First-principles data

Calculations on 3R-MoS2 (space group R3m, rhombohedral) with vdW-DF2 yield a volume of 20 Å3/atom. In the lab, it shows a volume of 17.73 Å³/atom (diffraction).
With PBE, we obtain for the potassium zinc mercury antimonide K3ZnHg2Sb3 (space group R32, rhombohedral) a volume of 36 Å3/atom.